compound  symmetry  experiment  method  calculated fundamental band gap from G₀W₀ [eV]
WTe₃O₁₂  R-3  -  G0W0 from r2SCAN  3.71
Li4Re2O9  P-3c1  -  G0W0 from r2SCAN  4.64
Sr2GaSbO6  I4/m  band gap 3.83 eV (B-site ordered tetragonal double perovskite, powder, 300 K, diffuse reflectance)  G0W0 from r2SCAN  3.84